{"compound": "Lu2SSe2", "space_group": "Immm, orthorhombic", "system": "uniaxial strain ε = +1% along [001]", "method": "r2SCAN meta-GGA", "volume [Å³ per atom]": 26}
{"compound": "C26H10F4S4", "space_group": "P21/c, monoclinic", "method": "rev-vdW-DF2", "volume [Å³ per atom]": 11, "measured": "volume = 11.46 Å³/atom (113 K, diffraction)"}
{"compound": "C14H18Br2At2N2", "space_group": "P-1, triclinic", "system": "uniaxial strain ε = -0.75% along [100]", "method": "HSE06 hybrid DFT", "volume [Å³ per atom]": 15}
{"compound": "Al2NiRu", "space_group": "P4/mmm, tetragonal", "method": "r2SCAN meta-GGA", "volume [Å³ per atom]": 12}
{"compound": "Nb3Pd2", "space_group": "I4/mmm", "method": "DFT (PBEsol)", "volume [Å³ per atom]": 16}
{"compound": "InCuGeS4", "space_group": "I-4, tetragonal", "method": "HSE06 hybrid DFT", "volume [Å³ per atom]": 23}
{"compound": "manganese aluminum", "space_group": "Pm-3m, cubic", "method": "SevenNet-l3i5 (machine-learned potential)", "volume [Å³ per atom]": 13}
{"compound": "beta-cristobalite silica", "space_group": "I-42d, tetragonal", "method": "MACE-MPA-0 (machine-learned potential)", "volume [Å³ per atom]": 16, "measured": "SiO2 (P3221): volume = 12.58 Å³/atom (298 K, diffraction)"}
{"compound": "SnTi3", "space_group": "Cmcm, orthorhombic", "system": "(001)-plane biaxial strain: -4.5%", "method": "HSE06 hybrid DFT", "volume [Å³ per atom]": 17}
{"compound": "Ga4BP5", "space_group": "R3m, rhombohedral", "system": "under 6 GPa", "method": "r2SCAN meta-GGA", "volume [Å³ per atom]": 18}
{"compound": "ordered Cd0.5Hg0.5Se", "space_group": "R3m, rhombohedral", "method": "r2SCAN meta-GGA", "volume [Å³ per atom]": 29}
{"compound": "TaAuGa2", "space_group": "P4/mmm", "method": "r2SCAN meta-GGA", "volume [Å³ per atom]": 16}
{"compound": "Zn6ScY5", "space_group": "Immm, orthorhombic", "method": "r2SCAN meta-GGA", "volume [Å³ per atom]": 22}
{"compound": "ordered In0.25Al0.75P0.75As0.25", "space_group": "P3m1, trigonal", "method": "DFT (PBEsol)", "volume [Å³ per atom]": 22}
{"compound": "Y2S2Se", "space_group": "Immm, orthorhombic", "method": "PET-OMAD-S+D3(BJ) (machine-learned potential)", "volume [Å³ per atom]": 26}
{"compound": "FeSbSe", "space_group": "P21/c, monoclinic", "system": "(001)-plane biaxial strain: +1.2%", "method": "r2SCAN meta-GGA", "volume [Å³ per atom]": 18}